Within PBE+U, CdFeF4 in I4/mcm is found to have a net moment of 0.00 μB per atom.

Experiment gives BaMg2Bi2 (P-3m1) a volume of 33.63 Å³/atom (diffraction). BaMg$_2$Bi$_2$ in P-3m1 was studied in PET-OMat-S (machine-learned potential), where its volume equals 35.2 Å³ per atom.

Al$_4$S$_3$Se$_3$ in P2/m (+1.5% [100] uniaxial strain) was studied in TASK, where its hole mass (harmonic mean over directions) equals 0.592 m_e.

Within GGA-PBEsol, Zr$_2$AgC in P6$_3$/mmc is found to have a volume of 16.8 Å³ per atom.

α-quartz SiO$_2$ ((11-20) biaxial strain, ε = +2%) was studied in LDA, where its energy relative to the unstrained cell equals 3.087 meV/atom and its mean in-plane stress, positive in tension equals 2.066 GPa.

As measured, unstrained PbSe (Fm-3m) has a C44 of 15.91 GPa (298 K) and a Poisson's ratio of 0.27 (polycrystal, PECS sintered). As measured, unstrained PbSe (clausthalite, Fm-3m) has a shear modulus of 25.9 GPa and a Young's modulus of 66.9 GPa. As measured, unstrained PbSe (cubic, Fm-3m) has a C11 of 117.8 GPa (single crystal, 298 K). As measured, unstrained PbSe (rock salt, Fm-3m) has a C12 of 19.8 GPa (195.8 K). Within LDA, PbSe in Fm-3m (in the PbS lattice) is found to have a shear modulus (Hill average) of 39.48 GPa, a Young's modulus (Hill average) of 103.6 GPa, an elastic constant C11 of 238.8 GPa, an elastic constant C12 of 18.66 GPa, an elastic constant C44 of 16.51 GPa and a Poisson's ratio (Hill average) of 0.312.

Experiment gives Si0.75Ge0.25 (diamond-type random alloy, Fd-3m) a highest zone-centre phonon of 502 cm⁻¹ (film, 300 K, Raman scattering). Within Tersoff (force field), GeSi$_3$ in C2/m (under 3 GPa) (remark: without LO-TO splitting) is found to have a top optical phonon of 552 cm⁻¹.

Within GGA-PBEsol, RuCoSi2Sb2 in R3m (+0.5% biaxial strain in the (0001) plane) is found to have a strain normal to the (0001) plane of -0.737 %.

Within GGA-PBE, Ta$_2$Nb$_2$CN$_3$ in C2/m is found to have a volume of 10.8 Å³ per atom.

As measured, MnTe (Fm-3m) at ambient pressure has a volume of 26.73 Å³/atom (diffraction). MnTe in P6$_3$/mmc (under 4 GPa) was studied in PET-OMat-S (machine-learned potential) (remark: doubtful: it relaxed to a cell whose proportions differ from the given one's by over 8%), where its volume equals 21.3 Å³ per atom.

VPO$_5$ in C2/c was studied in r²SCAN, where its calculated smallest direct gap equals 1.610 eV.

MnAsTe$_3$ in C2/m (in the MnPTe$_3$ lattice) was studied in rev-vdW-DF2, where its density of states within about 0.2 eV of the Fermi level equals 0.474 states/eV per atom and its largest spin moment on one atom equals 2.566 μB.

Measurements on K0.5Bi0.5TiO3 (alloy, tetragonal, P4mm) at ambient pressure find a density of 5.77 g/cm³ (ceramic, 298 K, X-ray density, powder XRD Rietveld). Within GGA-PBEsol, KBiTi$_2$O$_6$ in P4/mmm (under 5 GPa) is found to have a lattice constant a of 3.859 Å, a lattice constant c of 7.702 Å, a density of 6.367 g/cm³, a mean distance to the nearest neighbour of 2.073 Å, a shortest distance from K to its first shell of neighbours of 2.729 Å and a longest distance from K to its first shell of neighbours of 2.843 Å.

Within PET-OMAD-S (machine-learned potential), Ga5AlP6 in P3m1 (+4.5% shear strain between [0001] and [1-100]) is found to have an energy relative to the unstrained cell of 4.817 meV/atom and a shear stress of 1.686 GPa.

Within SevenNet-l3i5 (machine-learned potential), CaHf2O5 in Cmcm is found to have a lowest optical phonon at the zone centre (negative if imaginary) of 65.20 cm⁻¹.

Within PBE+D3(BJ), W$_3$MoS$_3$Se$_5$ in P3m1 is found to have a volume of 18.9 Å³ per atom.